1. Nb1 O6 Sr1 V1 (P3, No. 143): DFT-r2SCAN (remark: without LO-TO splitting) highest zone-center phonon 814 cm⁻¹
2. Bi2 O6 Sn1 Zn1 (P21/c, No. 14): DFT-r2SCAN (remark: without LO-TO splitting) highest zone-center phonon 599 cm⁻¹
3. Ba2Bi2O2Se3 (C2/m): r2SCAN+rVV10 (remark: without LO-TO splitting) highest zone-center phonon 545 cm⁻¹
4. Cu1 Er3 S7 Sn1 (P63, No. 173): DFT-r2SCAN (remark: without LO-TO splitting) highest zone-center phonon 393 cm⁻¹
5. Cs2S2O3·H2O (C2/m): DFT-r2SCAN (remark: without LO-TO splitting) highest zone-center phonon 3507 cm⁻¹
6. La4CrOS6 (Cm): DFT-r2SCAN (remark: has imaginary modes; without LO-TO splitting) highest zone-center phonon 377 cm⁻¹
7. La2FeCrO6 (P21/c): r2SCAN+U (remark: without LO-TO splitting) highest zone-center phonon 694 cm⁻¹
8. Rh3 Si2 Sm1 (P6/mmm, No. 191): DFT-r2SCAN (remark: has imaginary modes; without LO-TO splitting) highest zone-center phonon 415 cm⁻¹
9. Ca2 Mo1 N4 Zn1 (Pmn21, No. 31): DFT-r2SCAN (remark: without LO-TO splitting) highest zone-center phonon 884 cm⁻¹
10. lithium niobite (LiNbO2): DFT-r2SCAN (remark: without LO-TO splitting) highest zone-center phonon 715 cm⁻¹
11. CsCl-type BaS: r2SCAN+rVV10 (remark: has imaginary modes; without LO-TO splitting) highest zone-center phonon 122 cm⁻¹; vs experimental value: BaS (Fm-3m): highest zone-centre phonon = 150 cm⁻¹ (infrared reflection TO mode)
12. Ga3AsTeSe2 (Cm): r2SCAN+rVV10 (remark: without LO-TO splitting) highest zone-center phonon 289 cm⁻¹
13. As1 Sb1 Sn1 Zn1 (R3m, No. 160): r2SCAN+rVV10 (remark: without LO-TO splitting) highest zone-center phonon 235 cm⁻¹
14. AgSe3I (Pmna): r2SCAN+rVV10 (remark: without LO-TO splitting) highest zone-center phonon 266 cm⁻¹
15. Sr2La2CoFeO8 (Pm): r2SCAN+U (remark: has imaginary modes; without LO-TO splitting) highest zone-center phonon 648 cm⁻¹
16. Cd1 Ga1 S1 Sb1 (R3m, No. 160): r2SCAN+rVV10 (remark: without LO-TO splitting) highest zone-center phonon 307 cm⁻¹
17. gamma-CaP2O6: DFT-r2SCAN (remark: without LO-TO splitting) highest zone-center phonon 1291 cm⁻¹
18. Cu1 S3 Sn1 Y1 (Ama2, No. 40): DFT-r2SCAN (remark: without LO-TO splitting) highest zone-center phonon 300 cm⁻¹
19. Mn1 O3 Si1 (Pbcn, No. 60): r2SCAN+U (remark: without LO-TO splitting) highest zone-center phonon 1106 cm⁻¹
20. Cu3 Si1 (I4/mmm, No. 139): DFT-r2SCAN (remark: without LO-TO splitting) highest zone-center phonon 273 cm⁻¹
21. Cr3 Na1 O8 (C2/m, No. 12): r2SCAN+U (remark: without LO-TO splitting) highest zone-center phonon 1043 cm⁻¹
22. Al1 C1 Dy3 (Pm-3m, No. 221): DFT-r2SCAN (remark: without LO-TO splitting) highest zone-center phonon 273 cm⁻¹
23. Au1 La1 S1 Sr1 Te2 (Cmcm, No. 63): r2SCAN+rVV10 (remark: has imaginary modes; without LO-TO splitting) highest zone-center phonon 240 cm⁻¹
24. Al8 Fe4 La1 (I4/mmm, No. 139): DFT-r2SCAN (remark: without LO-TO splitting) highest zone-center phonon 353 cm⁻¹